{"compound": "RbNi2AlO6", "space_group": "R-3", "method": "r²SCAN+U", "shear modulus G [GPa]": 38, "Young's modulus (Y) [GPa]": 98}
{"compound": "cubic LiRuAl2", "space_group": "Fm-3m, no. 225", "method": "DFT-PBEsol", "shear modulus G [GPa]": 65, "Young's modulus (Y) [GPa]": 167}
{"compound": "trigonal Ni9CdInSnN3", "space_group": "P3m1, no. 156", "system": "(01-11) surface", "method": "PET-MAD, on structures that it relaxed and DFT didn't", "remark": "on the Ni3CdInSn side of (01−11), next to Ni", "activation energy for H2* dissociation (ML potential energies and geometries) [eV]": 0.11, "E_TS for H2 dissociation (relaxed and evaluated with an ML potential) [eV]": -0.41, "H2 dissociation final-state energy E_FS (adjacent fragments, ML potential energies and geometries) [eV]": -0.43}
{"compound": "hexagonal barium tin oxide", "space_group": "P63/mmc, no. 194", "method": "DFT-HSE06", "theoretical E_g (direct) [eV]": 3.61, "measured": "BaSnO3 (cubic perovskite, Pm-3m): smallest direct gap 3.57 eV (single crystal, 300 K, STEM-EELS)"}